Calculated properties

Compound & Space group & Case & measured & Theory & Remark & Result \\
\hline
Ra$_4$AuHg$_2$Tl & R$\bar{3}$m, #166 & - & - & GGA-PBEsol & - & ω$_{log}$ 5.1 meV; clean-limit London penetration depth 58 nm; clean-limit coherence length 1344 nm; electron–phonon coupling constant times mean square phonon energy 17 meV² \\
InRhSe2Cl2 & P21/m & - & - & r2SCAN+rVV10 & or more & largest principal effective mass of holes 50 mₑ \\
HgCd & P4/mmm, #123 & - & - & r2SCAN+rVV10 & - & cell volume per atom 22.4 Å^3/atom \\
demicheleite-(Br) (BiSBr) & - & - & - & r2SCAN+rVV10, averaged at 300 K & - & average hole effective mass 1.54 mₑ \\
SiI2 & P21/m & - & - & r2SCAN+rVV10 & - & E$_f$ -0.30 eV per atom \\
AuSiAs & Cc, #9 & - & - & optB86b-vdW & - & E$_f$ -0.12 eV per atom \\
SrPtB & P-6m2 & - & - & GGA-PBEsol & - & cell volume per atom 18.6 Å^3/atom \\
RbAg$_2$PS$_4$ & I$\bar{4}$2m, #121 & - & - & r2SCAN+rVV10 & - & net magnetization 0.00 Bohr magnetons per atom \\
LiAlSi & F-43m & - & volume 17.38 Å³/atom (diffraction) & r²SCAN & - & cell volume per atom 17.4 Å^3/atom \\
Li$_2$MgIrGe & R3m, #160 & - & - & GGA-PBE & - & cell volume per atom 14.9 Å^3/atom \\
Fe3Ni2B4 & Immm & - & - & PBEsol, quasi-harmonic to first order & - & α$_L$ (directional mean, 300 K, PBEsol) 7.0 ×10⁻⁶ K⁻¹; average linear thermal expansion coefficient from 300 to 1000 K calculated with PBEsol 8.4 ×10⁻⁶ K⁻¹; average Grüneisen parameter at 300 K (PBEsol) 1.28; (∂P/∂T)_V at 300 K from PBEsol 4.84 MPa/K \\
CaY$_2$Co$_2$ & R$\bar{3}$m, #166 & - & - & GGA-PBEsol & - & E$_f$ -0.15 eV per atom \\
LaZn3Ga & I4mm & - & - & r²SCAN & - & line resistivity at 8 nm linewidth and 300 K (square cross-section, r2SCAN) 30.4 μΩ cm \\
Cd$_2$Ta(BO$_3$)$_3$ & C2/c, #15 & gap: G0W0 & - & the Bethe-Salpeter equation (on r2SCAN's bands) & - & Bethe-Salpeter binding energy E$_b$ of the first singlet exciton 0.850 eV; energy offset ΔE of the lowest optically bright exciton from the lowest singlet state 0.000 meV; energy difference ΔE between the first non-dark singlet state and the lowest singlet state 0.000 meV; total oscillator strength of the lowest bright exciton 0.23 per nm³; oscillator strength of the first bright exciton along its strongest polarization direction 0.7 per nm³; singlet–triplet energy gap ΔE$_{ST}$ 105.0 meV \\
WReSb & F$\bar{4}$3m, #216 & - & - & r²SCAN & - & E$_f$ 0.32 eV per atom \\
Be & Pm$\bar{3}$n, #223 & - & Be (P63/mmc): density 1850 kg/m³, or 1.85 g/cm³ (at STP) & r²SCAN & - & density 1.86 g/cm³; formation energy with respect to competing phases 109 meV/atom; DOS at E$_F$ 0.11 per eV per atom \\
β1-NiZn & - & wavelength: 633, thickness: 10 & - & r2SCAN, for the best-conducting or the mean polarisation & - & lowest plasmon energy ħω_p (highest-conductivity or averaged polarization) 13.28 eV \\
K$_3$Sn$_2$GeSb$_3$ & P3m1, #156 & - & - & HSE06 & - & theoretical minimum direct energy gap 0.58 eV \\
AgCa$_2$YS$_4$ & Cmmm, #65 & - & - & r²SCAN & without LO-TO splitting & highest phonon wavenumber at q = 0 (without LO–TO splitting) 278 cm^-1 \\
MgB4 & C2/m & - & - & r²SCAN & - & net magnetization 0.00 Bohr magnetons per atom \\
CuZn2GaS4 & I-4 & - & CuZn2GaS4 (I-42m): volume 19.03 Å³/atom (299 K, diffraction) & r²SCAN & - & cell volume per atom 19.1 Å^3/atom \\
Lu2TeS2 & Immm & - & - & r²SCAN & - & E$_f$ -2.07 eV per atom \\
BaMg$_2$Cd$_2$ & P4/nmm, #129 & - & - & r²SCAN & - & cell volume per atom 29.6 Å^3/atom \\
Ta$_2$Fe$_4$ZnGe & P4/mmm, #123 & - & - & r2SCAN+rVV10 & - & maximum local magnetic moment 1.94 Bohr magnetons; saturation magnetisation μ_0M_s 0.00 T; Fermi-level spin polarization magnitude 0.0 %; FM stabilisation energy against the most favourable competing order -18 meV per magnetic atom \\